First-principles data

crystal & symmetry & case & method & remark & result & experimental value \\
\hline
Cu3Au4Fe & Pmmm, #47 & - & PET-OMat-S (machine-learned potential) & - & formation energy 0.01 eV/atom & - \\
VNb3Se10 & Pm, #6 & +1% biaxial strain in the (001) plane & HSE06+D3(BJ) & - & calculated smallest direct gap 0.429 eV & - \\
V2LiNaSe3S & C2/m, #12 & -1.5% biaxial strain in the (001) plane & r²SCAN+D3(BJ) & - & hole mass (harmonic mean over directions) 1.119 m_e; energy relative to the unstrained cell 4.099 meV/atom; mean in-plane stress, positive in tension -2.668 GPa & - \\
beta-O & R-3m & - & BEEF-vdW & - & largest spin moment on one atom 0.821 μB; energy relative to the C2/m structure 4.90 meV/atom & - \\
perovskite cesium cadmium fluoride & - & - & PBEsol+D3(BJ) & - & electron effective mass 0.40 m_e & - \\
TaZrSrBaO6 & P4/nmm, #129 & +2.25% shear strain between [001] and [110] & PET-OMat-S (machine-learned potential) & - & energy relative to the unstrained cell 1.265 meV/atom; shear stress 1.256 GPa & - \\
WTaCN & P3m1, #156 & - & PET-MAD-S 1.6 (machine-learned potential) & doubtful: it relaxed to a cell whose proportions differ from the given one's by over 8% & formation energy -0.42 eV/atom & - \\
Fe2Ba2OSe2H2 & I4/mmm, #139 & - & OFR2 & - & magnetic moment 0.88 μB/atom & - \\
WCo4Pt & F-43m & - & WC & - & magnetic moment 0.41 μB/atom & - \\
Ni3PtSi2 & P-6m2, #187 & - & SCAN & - & density of states within about 0.2 eV of the Fermi level 0.536 states/eV per atom & - \\
SnAl4SiTe2 & I-4, #82 & on the lattice of Al4SnSiSe2 & GGA-PBEsol & - & electron effective mass 0.29 m_e & - \\
CuS2O7 & P-1 & - & r²SCAN & doubtful: it includes the strain energy of another functional's geometry & formation energy -1.26 eV/atom & - \\
EuZn & Pnma & on the lattice of EuAg & PET-OMat-S (machine-learned potential) & - & shear modulus (Hill average) 10.51 GPa; Young's modulus (Hill average) 27.41 GPa; Poisson's ratio (Hill average) 0.304; longitudinal speed of sound in a polycrystal 2.470 km/s; transverse speed of sound in a polycrystal 1.310 km/s; elastic Debye temperature 141.1 K & - \\
AlSc3O & Pm-3m, #221 & +3% biaxial strain in the (111) plane & WC & - & density of states within about 0.2 eV of the Fermi level 0.732 states/eV per atom & - \\
SnAu2SbBi2 & Cm & - & GGA-PBEsol & - & volume 26.8 Å³/atom & - \\
AuSrAs & P-6m2, #187 & +0.8% biaxial strain in the (0001) plane & r²SCAN & - & strain normal to the (0001) plane -0.457 % & - \\
Rb3SbSeTe3 & R3m, #160 & - & rSCAN & - & calculated smallest direct gap 1.000 eV & - \\
InSbF6 & R-3, #148 & - & SevenNet-l3i5 (machine-learned potential) & - & bulk modulus 14 GPa & - \\
Mg2RhAl3 & R-3m & - & GGA-PBEsol & - & volume 16.6 Å³/atom & - \\
Cu4CdBaO6 & Pmm2, #25 & - & r²SCAN & - & volume 13.4 Å³/atom & - \\
PdCo2PtGe2 & Amm2 & at 4.5 GPa & optB86b-vdW & - & magnetic moment 0.00 μB/atom & - \\
SO2 & Aea2 & at 0.5 GPa & PBEsol+D3 & - & electron effective mass 1.67 m_e & - \\
InSb3S2Te4 & Pm, #6 & +2% biaxial strain in the (001) plane, other dimensions held & HSE06+D3 & - & calculated smallest direct gap 1.112 eV; energy relative to the unstrained cell 5.900 meV/atom; mean in-plane stress, positive in tension 1.488 GPa & - \\
PdK2F3Cl & Amm2, #38 & - & SCAN & doubtful & hole mass (harmonic mean over directions) 1.625 m_e & - \\
ZnPd4Hf & F-43m, #216 & - & GGA-PBEsol & - & volume 16.0 Å³/atom & - \\
Ti2ZrCa3O9 & P-3m1, #164 & - & GGA-PBEsol & - & volume 12.3 Å³/atom & - \\
MoW2Ge2Si4 & Fmm2, #42 & +1.5% shear strain between [001] and [100] & BLYP & - & density of states within about 0.2 eV of the Fermi level 0.125 states/eV per atom & - \\
Dy4SnSiS2 & I-4m2 & - & GGA-PBEsol & - & volume 23.7 Å³/atom & - \\
D019 Mn3Ga & P63/mmc & - & r²SCAN & - & density of states within about 0.2 eV of the Fermi level 0.866 states/eV per atom; spin polarisation near the Fermi level -50.03 %; shear modulus (Hill average) 61.93 GPa; Young's modulus (Hill average) 133.8 GPa; elastic constant C11 125.7 GPa; elastic constant C12 12.60 GPa & - \\
AlInPSb & P3m1, #156 & - & PBEsol+D3 & - & elastic constant C44 21.46 GPa; Poisson's ratio (Hill average) 0.297; Vickers hardness (empirical estimate) 4.333 GPa; longitudinal speed of sound in a polycrystal 4.692 km/s; transverse speed of sound in a polycrystal 2.522 km/s; elastic Debye temperature 279.1 K & - \\
CuCo2Zr2 & Immm, #71 & - & PET-OMat-S (machine-learned potential) & - & lowest optical phonon at the zone centre (negative if imaginary) 128.3 cm⁻¹ & - \\
B2 AuTi & - & - & r²SCAN & - & volume 17.3 Å³/atom & volume = 17.23 Å³/atom (diffraction) \\